Simulation summary

DD-RSH-CAM gives Ir on the Nb site in scheelite YNbO4 (1 in 8) a calculated largest energy gap near the Fermi level of 4.352 eV and a calculated E_LUMO − E_HOMO of 4.352 eV. In experiments on undoped YNbO4 (C2/c), the band gap is 4.4 eV (transmittance).

r2SCAN+SOC gives Si on the Ga site in CsGaSe2 (C2/c, no. 15) (1 in 8) (remark: doubtful: it includes the strain energy of another functional's geometry) a substitution energy E_sub of 2.02 eV.

HISS predicts that As on the Se site (site 1 of 4) in 6R-TaSe2 (R3m, no. 160) (1 in 16) (remark: doubtful: the cells may differ in a second way, such as a distortion that only some of them made, so their differences needn't come from the stated change) has a mean density of states in a window of roughly ±0.4 eV centred on E_F of 0.380 states/eV per atom.

DFT-r2SCAN gives PtBiSe (Pmn21) a mean atomic volume of 23.9 Å³ per atom.

DFT-PBEsol gives neutral Li at an interstitial site in Rb2H2SeO2Cl4 (Cmc21, no. 36) (44-atom cell) a greatest distance moved by any host atom of 1.260 Å.

DFT-PBEsol gives CaV2O5 (P21/m, no. 11) (remark: doubtful: it relaxed to a cell whose proportions differ from the given one's by over 8%) a largest local spin magnetic moment μ_spin of 0.691 Bohr magnetons.

DFT-PBEsol gives ZrTiN (C2/m) a bulk modulus B_0 of 169 GPa.

TM predicts that Hf substituting for Ga (site 1 of 2) in GaSe (P-6m2) (1 in 16) has a total spin moment m_s of the cell of 0.907 Bohr magnetons and a largest local spin magnetic moment μ_spin of 0.331 Bohr magnetons.

HSE12s predicts that S on the O site (4-fold site) in orthorhombic YTiO3 (1 in 24) has a calculated E_LUMO − E_HOMO of 2.817 eV, a total spin moment m_s of the cell of 8 Bohr magnetons and a largest local spin magnetic moment μ_spin of 0.754 Bohr magnetons.

DFT-r2SCAN gives Nb on the Co site in delafossite PtCoO2 (1 in 7) a lattice parameter along the a axis of 2.853 Å, a c-axis length of 18.19 Å, a mean dopant–neighbour distance over the 6 closest atoms of 2.007 Å and a relative change in volume per atom of 4.032 %.

DFT-PBEsol gives YHf4Co5(110) surface (P4/mmm, no. 123) (8.9 Å film) a calculated energy band gap of 0.00 eV.

DFT-PBEsol gives Cr8BC3 (C2, no. 5) a calculated energy band gap of 0.00 eV.

DFT-r2SCAN gives a neutral Pd-on-Ag antisite in PdAgCu4Sn2 (Pm) (32-atom cell, from the pure elements) a formation energy of -0.94 eV.

SOGGA11 predicts that Sr2In2Al (C2/m) has a mean density of states in a window of roughly ±0.4 eV centred on E_F of 0.477 states/eV per atom.

DFT (LDA) gives Zr2TiN (P63/mmc) a mean density of states in a window of roughly ±0.2 eV centred on E_F of 0.981 states/eV per atom.

N12 gives Ni on the Cu site in LaScCu4 (Cmmm, no. 65) (1 in 16) (remark: doubtful: it includes the strain energy of another functional's geometry) a substitution energy E_sub of -0.34 eV.

DFT-r2SCAN predicts that Re on the Si site in eulytine (Bi4Si3O12) (1 in 6) has a mean dopant–neighbour distance over the 4 closest atoms of 1.886 Å and a relative change in volume per atom of 2.613 %.

DFT (LDA) gives the (100) surface of Rb3O4F (I4/mmm) (10.1 Å film) a work function φ of 3.77 eV.

r2SCAN+D3(BJ) gives Hf6P3SeS5 (Cm) a mean density of states in a window of roughly ±0.4 eV centred on E_F of 0.278 states/eV per atom and an E_mix (ref. Hf2PSe2 and Hf2PS2, both R-3m) of 0.547 meV per atom.

DFT (LDA) predicts that a neutral Al vacancy (site 4 of 4) in Al3P2As (P-4m2, no. 115) (48-atom cell, from the pure elements) (remark: doubtful: it includes the strain energy of another functional's geometry) has a formation energy of 4.14 eV.

HISS+SOC predicts that Ba2HgO2Br2(010) surface (C2/m, no. 12) (4.2 Å film) has a calculated E_g^dir of 5.507 eV.

DFT-r2SCAN gives Ru substituting for Fe in Ti2FeIr (Fm-3m) (1 in 8) (remark: doubtful: it includes the strain energy of another functional's geometry) a substitution energy E_sub of -1.06 eV.

DFT-r2SCAN gives the (010) surface of Cd4HgS4Te (Cm) (8.4 Å film) a calculated energy band gap of 1.79 eV.

PET-MAD-S 1.6 (machine-learned potential) predicts that BeAg2SnS4 (I-4) has a wavenumber of the lowest-lying optical phonon at the Brillouin zone centre (negative if imaginary) of 39.58 cm⁻¹.